[DFT (PBE)] orthorhombic Ni3Fe (Pmmn, no. 59), +2% biaxial strain parallel to (001): net moment = 1.17 μB per atom [expt.: unstrained Ni3Fe (Pm-3m): saturation moment per atom = 1.183 μB (magnetic induction)]